Calculated properties

CuAlCr4S8 [F-43m] was studied in DFT-PBE, where its maximum local spin moment equals 2.689 Bohr magnetons. Experiment gives it an ordered moment of 2.2 μB (for Cr, 2 K, powder neutron diffraction). Within B3LYP, Pb2TiSnO6 [Pmm2] (-0.5% biaxial strain in the (001) plane) is found to have a computed minimum direct band gap of 3.462 eV. Nb3TaCN3 [Pmm2] (on the lattice of Nb3VCN3) was studied in rSCAN, where its density of states N(E) averaged over approximately EF ± 0.2 eV equals 0.439 states/eV per atom. Na2SnBr3I3 [Fmm2] was studied in DFT-PBE (remark: doubtful), where its directionally averaged hole effective mass (harmonic mean) equals 1.165 m0.